Ag2LaPb2Sr in P-3m1 by hybrid DFT (HSE06) => E_form -0.53 eV/atom
InGaAlP3 in Cc by MACE-MPA-0 (machine-learned potential) => lowest zone-centre optic mode frequency (negative when imaginary) 73.13 cm^-1
Cd5Ni4Pd2Zn in I4/mmm, at 3 GPa by LDA (VWN) => electronic density of states near the Fermi level (within about 0.4 eV) 0.417 states/eV per atom
Ga3InPSb3 in P3m1 by hybrid DFT (HSE06) => average volume per atom 28.2 Å3/atom
Ag4Nb in I4/m, -3% biaxial strain in the (001) plane, other dimensions held by LAK => electronic density of states near the Fermi level (within about 0.2 eV) 0.801 states/eV per atom
As2Bi2STe5 in R3m by r2SCAN+rVV10 => E_form -0.13 eV/atom
In2Ga2S3Se in P3m1 by TASK => calculated minimum direct band gap 2.191 eV
AgInS2 in Pmn21 by HISS => average volume per atom 24.9 Å3/atom [observed: AgInS2 (R-3m): volume = 19.76 Å³/atom (diffraction)]
F5V in P4/n, at 6 GPa by HSE06+D3 => average volume per atom 11.3 Å3/atom [observed: F5V (Pnma) at ambient pressure: volume = 14.16 Å³/atom (diffraction)]
Mo2Ta5 in R-3m by hybrid DFT (HSE06) => average volume per atom 17.2 Å3/atom
SSeZr in P21/m by HSE06+D3 => minimum first-shell coordination distance d_min of Se 2.677 Å, distance from selenium to the furthest atom in its first coordination sphere 2.691 Å
I3K2Rb in P-3m1 by vdW-DF2 => lowest zone-centre optic mode frequency (negative when imaginary) 42.45 cm^-1